## rhombohedral LuBiO₃ (R3̄, no. 148)
PET-OMat-S (machine-learned potential) results
mean lattice thermal conductivity at 300 K: 2.939 W/(m K)
lattice thermal conductivity across the c axis at 300 K: 3.034 W/(m K)
lattice thermal conductivity along the c axis at 300 K: 2.748 W/(m K)
mean lattice thermal conductivity at 300 K with a single isotope of each element: 2.939 W/(m K)

## Mg2AuIn (Fm-3m)
r2SCAN-L results
density of states within about 0.2 eV of the Fermi level: 0.321 states/eV per atom

## tetragonal Fe₂CoMn₂Ni (P4mm, no. 99), cell parameters taken from Fe₂CoPt₂Ni
DFT (r2SCAN) results
mean distance to the nearest neighbour: 2.573 Å
mean distance from the Mn site to its 12 nearest neighbours: 2.676 Å

## tetragonal HfNi₂Cu (P4/mmm, no. 123)
hybrid DFT (HSE06) results
density of states within about 0.2 eV of the Fermi level: 0.216 states/eV per atom
mean Fermi velocity: 7.908 10⁵ m/s

## rhombohedral ZrNb₃C₃ (R3m, no. 160)
DFT (PBEsol) results
remark: without LO-TO splitting
highest zone-center phonon: 673 cm⁻¹

## tetragonal MgAgZn₂Se₄ (I4̄2m, no. 121)
PET-OMAD-S (machine-learned potential) results
formation energy: -0.56 eV per atom

## orthorhombic Cu₂SiS₃ (Imm2, no. 44)
DFT (LDA) results
theoretical band gap: 0.19 eV
measured: Cu2SiS3 (phase not stated): band gap = 2.56 eV

## monoclinic SrAl₂O₄
DFT (LDA) results
theoretical band gap: 4.12 eV
measured: band gap = 6.5 eV

## tetragonal Y₃O₄Br (P4/mmm, no. 123)
MACE-MPA-0 (machine-learned potential) results
formation energy: -3.34 eV per atom

## rhombohedral LaScO₃ (R3c, no. 161)
hybrid DFT (HSE06) results
theoretical smallest direct gap: 5.893 eV
measured: LaScO3 (Pnma): band gap = 6.0 eV (onset of optical conductivity)

## rhombohedral YScAs₂ (R3̄m, no. 166)
PET-OMAD-S (machine-learned potential) results
shear modulus (Hill average): 51.62 GPa
Young's modulus (Hill average): 128.5 GPa
elastic constant C11: 148.6 GPa
elastic constant C12: 45.58 GPa
elastic constant C13: 58.28 GPa
elastic constant C33: 133.7 GPa

## orthorhombic LaCo₂B₂ (Fddd, no. 70), cell parameters taken from YCo₂B₂
DFT (r2SCAN) results
mean distance to the nearest neighbour: 2.130 Å
mean distance from the La site to its 18 nearest neighbours: 2.977 Å

## rhombohedral MgTe (R3̄m, no. 166), -3% axial strain in the [112̄0] direction
HSE06+D3(BJ) results
theoretical smallest direct gap: 3.046 eV
measured: unstrained MgTe (F-43m): band gap = 3.5 eV (quoted in the Experimental column of Table 1)

## rhombohedral Sc₂GeSe (R3̄m, no. 166)
DFT (r2SCAN) results
theoretical band gap: 0.00 eV

## La2PdCuZn4 (Amm2)
optB86b-vdW results
remark: doubtful: it includes the strain energy of another functional's geometry
formation energy: -0.46 eV per atom

## rhombohedral BiAlO₃ (R3c, no. 161), +2.4% biaxial strain parallel to (112̄0), zero out-of-plane strain
DFT (LDA) results
theoretical band gap: 2.78 eV

## rhombohedral Pb₃HgSe₃Te (R3m, no. 160)
MACE-MPA-0 (machine-learned potential) results
lowest optical phonon at the zone centre (negative if imaginary): 21.52 cm⁻¹

## tetragonal Mg₂HgZn₂Se₅ (I4̄m2, no. 119), under an applied pressure of 1.5 GPa
DFT (r2SCAN) results
remark: without LO-TO splitting
highest zone-center phonon: 344 cm⁻¹

## monoclinic GeSO (Cm, no. 8)
hybrid DFT (HSE06) results
remark: doubtful: it includes the strain energy of another functional's geometry
formation energy: -0.76 eV per atom

## hexagonal Zr₂CSb (P6₃/mmc, no. 194)
hybrid DFT (HSE06) results
volume: 17.7 Å³ per atom

## tetragonal CuTlGeS₄ (I4̄, no. 82)
DFT (PBEsol) results
remark: without LO-TO splitting
highest zone-center phonon: 373 cm⁻¹

## tetragonal PoAlGaSe₄ (I4̄, no. 82)
DFT (PBEsol) results
electron effective mass: 0.23 electron masses

## MnFeInGa (Pmmm)
LAK results
theoretical band gap: 0.00 eV

## orthorhombic Y₂Mn₄SnSi₃ (Amm2, no. 38)
DFT (r2SCAN) results
mean distance from Sn to its 5 nearest neighbours: 2.603 Å